| Formula | Space group | System | Method | Remark | Result | experiment |
|---|---|---|---|---|---|---|
| orthorhombic As<sub>2</sub>N<sub>2</sub>OSTh<sub>4</sub> | C222, no. 21 | - | sX-LDA | - | calculated direct band gap 0.593 eV; median energy of optical transitions 3.442 eV | - |
| hexagonal intermetallic Y<sub>3</sub>Ni<sub>2</sub>Hg<sub>3</sub> | P-62m, no. 189 | - | r²SCAN | - | atomic volume 21.4 A^3/atom | - |
| tetragonal intermetallic RhPdIn<sub>2</sub> | P4/mmm, no. 123 | P4/mmm ordered phase, 67% dissimilar pairs | MACE-MPA-0 (machine-learned potential) | doubtful: it relaxed to a cell whose proportions differ from the given one's by over 8% | Voigt–Reuss–Hill shear modulus 26.86 GPa; Young's modulus (Voigt–Reuss–Hill average) 75.04 GPa; frequency of the highest optical mode at Γ in the computed cell 173.1 cm^-1; energy relative to the ordered Fm-3m structure -7.741 meV atom⁻¹; Poisson's ratio ν<sub>H</sub> in the Hill approximation 0.397 | - |
| hexagonal intermetallic IrGa<sub>2</sub>Al<sub>6</sub> | P-62m, no. 189 | - | MACE-MPA-0 (machine-learned potential) | without LO-TO splitting | highest phonon wavenumber at q = 0 (without LO–TO splitting) 300 cm^-1 | - |
| monoclinic C<sub>4</sub>H<sub>7</sub>I<sub>2</sub>NS<sub>2</sub> | Cc, no. 9 | - | DD-r2SCANH+SOC | - | calculated direct band gap 4.047 eV | - |
| tetragonal intermetallic Co<sub>2</sub>Pt<sub>2</sub>PdNi | P4mm, no. 99 | (001) in-plane biaxial strain of -0.75% | GGA-PBEsol | - | lattice strain perpendicular to the (001) planes 0.858 % | - |
| YFe2Ge2 | I4/mmm | +1.5% biaxial strain in the (001) plane | GGA-PBEsol | - | DOS within ~0.2 eV of E<sub>F</sub> 0.979 states/eV per atom; largest on-site spin moment 0.182 μ_B; E(ε) − E(0) 2.358 meV atom⁻¹; average in-plane normal stress (+ tensile, − compressive) 1.759 GPa | - |
| hexagonal cobalt aluminum germanide (CoAl<sub>6</sub>Ge<sub>2</sub>) | P-62c, no. 190 | - | PBEsol+DMFT | - | largest lasting magnetic moment of any d shell in the paramagnetic regime 0.180 μ_B; maximum equal-time d-shell moment 1.346 μ_B; quasiparticle mass enhancement 1/Z 1.120 | - |
| tetragonal zirconium nickel antimonide (ZrNi<sub>2</sub>Sb<sub>2</sub>) | I4/mmm, no. 139 | - | MS-PBEl | - | spectral reflectance at 589 nm 51.93 %; refractive index n (λ = 589 nm) 3.018; imaginary part of the refractive index at 589 nm 2.995; refractive index n (λ = 193 nm) 1.749; imaginary part of the refractive index at 193 nm 2.385 | - |
| monoclinic Pb<sub>5</sub>SeSnTe<sub>5</sub> | Pm, no. 6 | - | r²SCAN | doubtful | electron effective mass m* 0.19 m₀ | - |
| tetragonal intermetallic Cr<sub>5</sub>Ir | P4/mmm, no. 123 | - | PBEsol+SOC | doubtful: the average over energy may be far from the value at the Fermi level itself, and can even change the other way | DOS within ~0.2 eV of E<sub>F</sub> 1.011 states/eV per atom | - |
| tetragonal RhTi | - | - | BLYP | - | atomic volume 15.6 A^3/atom | volume = 14.60 Å³/atom (diffraction) |
| hexagonal close-packed Ni | - | - | rMS-RPBEl | - | net spin moment 0.69 Bohr magnetons per atom | Ni (Fm-3m): saturation moment per atom = 0.604 μB (extrapolated to 0 K) |
| orthorhombic ordered In<sub>0.75</sub>Ga<sub>0.25</sub>P | Amm2, no. 38 | (001) in-plane biaxial strain of +1.5% | r²SCAN | - | calculated energy band gap 0.86 eV | In0.75Ga0.25P (P63mc): band gap = 1.6 eV (nanostructure, 10 K, photoluminescence assigned to band-to-band emission) |
| trigonal intermetallic Ni<sub>2</sub>Pd<sub>4</sub>Au<sub>3</sub>In<sub>3</sub> | P3m1, no. 156 | at the lattice parameters of Ni<sub>2</sub>Pd<sub>4</sub>Cu<sub>3</sub>In<sub>3</sub> | r²SCAN | - | DOS within ~0.4 eV of E<sub>F</sub> 0.468 states/eV per atom | - |
| orthorhombic C<sub>6</sub>H<sub>3</sub>I<sub>3</sub> | P2<sub>1</sub>2<sub>1</sub>2<sub>1</sub>, no. 19 | P = 1.5 GPa | PET-MAD-S 1.6+D3(BJ) (machine-learned potential) | without LO-TO splitting | highest phonon wavenumber at q = 0 (without LO–TO splitting) 3212 cm^-1 | - |
| monoclinic yttrium copper sulfide (YCuS<sub>2</sub>) | C2/m, no. 12 | - | DD-r2SCANH | - | calculated direct band gap 2.734 eV | - |
| tetragonal ordered Al<sub>0.8</sub>Ga<sub>0.2</sub>As | I-4, no. 82 | - | LDA | doubtful | electron effective mass m* 0.32 m₀ | - |
| rhombohedral titanium chromium carbide (Ti<sub>2</sub>Cr<sub>2</sub>C<sub>3</sub>) | R-3m, no. 166 | - | PET-OMat-S (machine-learned potential) | - | atomic volume 10.4 A^3/atom | - |
| hexagonal intermetallic CaTl<sub>2</sub>Bi<sub>2</sub> | P6<sub>3</sub>/mmc, no. 194 | - | HSE | - | lowest ω<sub>opt</sub>(Γ) (< 0 if imaginary) 14.17 cm^-1 | - |
| hexagonal tungsten iron antimonide (W<sub>2</sub>Fe<sub>3</sub>Sb) | P6<sub>3</sub>/mmc, no. 194 | - | LDA | - | net spin moment 0.64 Bohr magnetons per atom | - |
| HfPtGe | P63mc | - | r²SCAN | - | calculated energy band gap 0.00 eV | - |
| tetragonal intermetallic CaAuCd<sub>3</sub> | I4mm, no. 107 | - | MACE-MPA-0 (machine-learned potential) | - | single-crystal elastic constant C11 38.24 GPa; single-crystal elastic constant C12 42.77 GPa; single-crystal elastic constant C13 31.00 GPa; single-crystal elastic constant C33 68.36 GPa; single-crystal elastic constant C44 17.94 GPa | - |
| trigonal scandium copper phosphide (ScCu<sub>3</sub>P<sub>2</sub>) | P-3m1, no. 164 | at the lattice parameters of YCu<sub>3</sub>P<sub>2</sub> | HSE | - | B<sub>0</sub> 84 GPa | - |